Computed values

DFT (r2SCAN) gives a (110)-oriented Mn$_7$O$_{12}$Y surface (space group Im-3) (remark: on the first side of (110), C next to Mn, H to O) a DFT-r2SCAN energy of side-by-side CH$_4$ dissociation products of 0.15 eV.
r2SCAN+D4 predicts that HfPtTe$_4$ (space group Pmn2$_1$) has a total magnetic moment per atom of 0.00 Bohr magnetons per atom.
DFT (r2SCAN) predicts that a (11-20)-oriented PbPd$_4$Sb$_3$ surface (space group P-6m2) has a work function Φ of 4.59 eV.
In experiments on CaOSZn (P63mc), the density is 3.66 g/cm³ (hexagonal, calculated from lattice parameters). r2SCAN+rVV10 gives CaOSZn (space group P6$_3$mc) a crystallographic density D$_x$ of 3.74 g/cm3, an E$_{hull}$ (compound itself excluded from the hull) of 9 meV per atom and an atomization energy per atom of 4.57 eV per atom.
DFT (r2SCAN) predicts that Gd12Ta3PO28 (space group C2/m) has a cell volume per atom of 13.2 Å³/atom.
DFT (r2SCAN) predicts that interstitial copper in N$_3$YZr$_2$ (space group I4/mmm) has a Cu binding energy (one added atom) of -6.00 eV, a volume occupied by a single inserted Cu atom of 16.8 Å³ and a Cu-induced change in net cell magnetic moment (one atom added) of 0.00 Bohr magnetons.
r2SCAN+rVV10 gives a (10-1)-oriented SbTe$_5$ surface (space group P2/m) (remark: perhaps lowered by a distortion) a surface energy per unit area of 0.43 J/m2.
DFT (r2SCAN) predicts that S$_3$YZr$_2$ (space group Immm) has a crystallographic density D$_x$ of 5.32 g/cm3, an atomization energy per atom of 5.85 eV per atom and a DOS at the Fermi level of 0.447 per eV per atom.
r2SCAN, with faces that a learned potential relaxed and DFT didn't gives GeNbNi (space group Pnma) an E$_{form}$ of a 5 nm particle from MLFF-relaxed slabs not re-relaxed in DFT of -0.259 eV per atom.
As measured, Cu2O4Se (cubic, P213) has a bulk modulus of 74.8 GPa (quoted from earlier high-pressure experiment). DFT (r2SCAN) predicts that Cu$_2$O$_4$Se-II has a bulk elastic modulus of 60 GPa.
DFT (r2SCAN) gives Al$_{20}$Co$_8$O (space group P-6m2) (without spin polarization) a cell volume per atom of 13.3 Å³/atom.
DFT (r2SCAN) predicts that the (11-20) surface of ZnHfN2 (space group P3m1) has a surface energy per unit area of 1.72 J/m2.
an optimally tuned hybrid (PBE-based, with a spin-orbit correction) predicts that HfSSe$_2$ (space group P2$_1$/m) has a calculated lowest direct band gap minus fundamental band gap from the optimally tuned hybrid of 0.22 eV.
r2SCAN+rVV10 gives Ca$_3$Ni$_3$Zn (space group Cmcm) a crystallographic density D$_x$ of 4.42 g/cm3, an E$_{hull}$ (compound itself excluded from the hull) of 5 meV per atom, an atomization energy per atom of 3.45 eV per atom and a DOS at the Fermi level of 0.51 per eV per atom.
r2SCANh gives Cu$_2$NiO$_5$Si (space group C2/m) a calculated direct band gap of 2.70 eV and a crystallographic density D$_x$ of 4.86 g/cm3.
DFT (r2SCAN) predicts that the (001) surface of Sr2NbO4 (space group I4/mmm) has a surface energy per unit area of 0.87 J/m2.